{"formula": "YNbAl", "sg": "P4/nmm", "xc": "r2SCAN meta-GGA", "volume [Å3/atom]": 23}
{"formula": "CoTi4(PO4)6", "sg": "R-3, rhombohedral", "xc": "r2SCAN+U", "volume [Å3/atom]": 13}
{"formula": "Ca3GaAlSn2", "sg": "Imm2", "xc": "r2SCAN meta-GGA", "volume [Å3/atom]": 28}
{"formula": "TlLaTeS", "sg": "R-3m, rhombohedral", "xc": "r2SCAN+rVV10", "volume [Å3/atom]": 33}
{"formula": "Na4Pd3O8", "sg": "R-3m, rhombohedral", "xc": "r2SCAN meta-GGA", "volume [Å3/atom]": 12}
{"formula": "FePt8Al2", "sg": "C2/m, monoclinic", "xc": "r2SCAN meta-GGA", "volume [Å3/atom]": 15}
{"formula": "Fe2Pd8Pt", "sg": "C2/m", "xc": "r2SCAN meta-GGA", "volume [Å3/atom]": 15}
{"formula": "Zr3Ag", "sg": "Imm2, orthorhombic", "expt.": "Zr3Ag (P4/mmm): volume 20.78 Å³/atom (diffraction)", "xc": "r2SCAN meta-GGA", "volume [Å3/atom]": 22}
{"formula": "TiRu4Al3", "sg": "I4/mmm, tetragonal", "xc": "r2SCAN meta-GGA", "volume [Å3/atom]": 14}
{"formula": "NiPd4Au3", "sg": "I4/mmm, tetragonal", "xc": "r2SCAN meta-GGA", "volume [Å3/atom]": 15}
{"formula": "SrZrBi", "sg": "P4/nmm, tetragonal", "xc": "r2SCAN+rVV10", "volume [Å3/atom]": 30}
{"formula": "CaMg2Au4", "sg": "Immm, orthorhombic", "xc": "r2SCAN meta-GGA", "volume [Å3/atom]": 20}
{"formula": "CuAu2SnTe4", "sg": "I-42m, tetragonal", "xc": "r2SCAN+rVV10", "volume [Å3/atom]": 30}
{"formula": "Ni3Pt2Cu2", "sg": "C2/m, monoclinic", "xc": "r2SCAN meta-GGA", "volume [Å3/atom]": 12}
{"formula": "BaSr8Ca2", "sg": "C2/m, monoclinic", "xc": "r2SCAN meta-GGA", "volume [Å3/atom]": 56}
{"formula": "Mg4In3", "sg": "I4/mmm, tetragonal", "xc": "r2SCAN meta-GGA", "volume [Å3/atom]": 23}
{"formula": "Pd3AuAl4", "sg": "R3, rhombohedral", "xc": "r2SCAN meta-GGA", "volume [Å3/atom]": 15}
{"formula": "MoPt2Zn", "sg": "P4/mmm, tetragonal", "xc": "r2SCAN meta-GGA", "volume [Å3/atom]": 15}
{"formula": "CsN3S2O4", "sg": "P21/c", "xc": "r2SCAN meta-GGA", "volume [Å3/atom]": 19}
{"formula": "NbPd6Bi", "sg": "P4/mmm, tetragonal", "xc": "r2SCAN meta-GGA", "volume [Å3/atom]": 16}
{"formula": "Sr3Cu4Ag2", "sg": "C2/m, monoclinic", "xc": "r2SCAN meta-GGA", "volume [Å3/atom]": 24}
{"formula": "Fr3OI", "sg": "P63/mmc, hexagonal", "xc": "r2SCAN+rVV10", "volume [Å3/atom]": 41}
{"formula": "Gd2TiO5", "sg": "P21/c, monoclinic", "xc": "r2SCAN meta-GGA", "volume [Å3/atom]": 14}
{"formula": "RbSrPS4", "sg": "P21/m", "xc": "r2SCAN+rVV10", "volume [Å3/atom]": 27}